compound & space group & case & functional & remark & result & experiment \\
\hline
Ge4S2SeTe & - & sheet & DFT (PBEsol) & - & hole mass (harmonic mean over directions) 0.185 m_e & - \\
NiAs-type AlAs & - & - & DFT-LDA & - & volume 17.7 Å³/atom & AlAs (F-43m): volume = 22.67 Å³/atom (diffraction) \\
Sn$_{2}$SiGeO$_{8}$ & No. 47 & -1% biaxial strain in the (001) plane & PET-OMAD-S (machine-learned potential) & - & energy relative to the unstrained cell 3.972 meV/atom; mean in-plane stress, positive in tension -6.212 GPa & - \\
B2 CoGa & - & -4.5% biaxial strain in the (001) plane & PET-MAD-S 1.6 (machine-learned potential) & without LO-TO splitting & highest zone-center phonon 267 cm-1 & - \\
MgMnSeTe & No. 25 & - & DFT (r2SCAN) & - & lattice constant a 4.329 Å; lattice constant b 4.359 Å; lattice constant c 6.126 Å; density 4.107 g/cm³; mean distance to the nearest neighbour 2.610 Å & - \\
2H-MoTe$_{2}$ & No. 194 & -2% biaxial strain in the (0001) plane & rev-vdW-DF2 & - & lowest optical phonon at the zone centre (negative if imaginary) 25.19 cm⁻¹ & - \\
CoSi & No. 194 & - & PET-OMat-S (machine-learned potential) & - & energy relative to the P213 structure 248.1 meV/atom & - \\
Sc$_{2}$InGaO$_{6}$ & No. 146 & - & SCAN & - & hole mass (harmonic mean over directions) 1.835 m_e & - \\